H5As3O10 in P-1, two-dimensional crystal, N = 2 layers
functional: rev-vdW-DF2
CBM depth below vacuum: 4.50 eV

Mg2Cs2Br3I3 in P-6m2
functional: PET-OMat-S (machine-learned potential)
isotropic shear modulus μ (Hill approximation): 3.02 GPa
isotropic Young's modulus in the Voigt–Reuss–Hill (VRH) scheme: 8.25 GPa
single-crystal elastic constant C11: 18.70 GPa
single-crystal elastic constant C12: 6.38 GPa
single-crystal elastic constant C13: 3.29 GPa
single-crystal elastic constant C33: 30.65 GPa

Bi3SbTe4Se2, two-dimensional crystal
functional: DFT-PBE
ionization potential: 5.37 eV

Ti3LiS6 in P-3m1, Sn dopant on a Ti site (site 2 of 2), 1/9 substitution
functional: vdW-DF-C09
remark: doubtful: it includes the strain energy of another functional's geometry
substitution energy E_sub: 3.85 eV

fcc Ag, (1 1 1) surface, film 12.0 angstroms in thickness
functional: DFT-PBE
E_surf: 0.77 J m⁻²
measured: Ag (Fm-3m): mean surface energy 1.1 J/m² (solid-vapour, at the melting point)

VWO4 in Cmmm, (1 0 0) surface, film 9.9 angstroms in thickness
functional: DFT-r2SCAN
remark: not the ground state
calculated band gap: 0.00 eV

NiAs-type TiS
functional: DFT-PBEsol
average DOS within approximately ±0.2 eV of the Fermi level: 0.570 states/eV per atom
Fermi velocity averaged over the Fermi surface: 2.797 10⁵ m/s

Li3SbTe4 in P-43m
functional: DFT-PBE
cell parameter a: 6.829 Å

rock-salt TiN in Fm-3m, (1 1 0) surface, film 13.4 angstroms in thickness
functional: DFT-PBE
calculated band gap: 0.00 eV
measured: bulk TiN (rock-salt (B1), Fm-3m): band gap 0 eV (a metal, no gap)

ordered AlAs0.8Sb0.2 in I-4m2, (1 0 0) surface, film 4.1 angstroms in thickness
functional: DFT-PBEsol
CBM depth below vacuum: 3.75 eV

HgBe3S2Se2 in R3m, (11-20) surface, film 5.5 angstroms in thickness
functional: DFT-PBEsol
ionization potential: 5.74 eV

NiCoI4 in C2/m, two-dimensional crystal, N = 2 layers
functional: rev-vdW-DF2
average DOS within approximately ±0.2 eV of the Fermi level: 0.693 states/eV per atom
near-EF spin polarization: 38.23 %
maximum site-projected spin moment: 1.124 μ_B

Hf2ZrCN2 in I4mm, (110) surface, 6.8 Å film
functional: DFT-PBEsol
E_surf: 1.75 J m⁻²

PtBi2 in I4/mmm
functional: MACE-MPA-0 (machine-learned potential)
single-crystal elastic constant C44: 5.66 GPa
Voigt-Reuss-Hill Poisson ratio ν_VRH: 0.405
vL (polycrystal): 2.027 km/s
vt (polycrystal): 0.811 km/s
θD from elastic constants: 92.52 K
measured: PtBi2 (cubic beta phase, Pa-3): Debye temperature 199 K (single crystal, calorimetric, relaxation calorimetry)

Ni4MoTi in C2/m, (1 1 0) surface, film 5.0 angstroms in thickness
functional: DFT-PBEsol
average DOS within approximately ±0.2 eV of the Fermi level: 1.251 states/eV per atom

NiCoBr4 in C2/m, two-dimensional crystal, N = 2 layers
functional: DFT-PBEsol
CBM depth below vacuum: 5.74 eV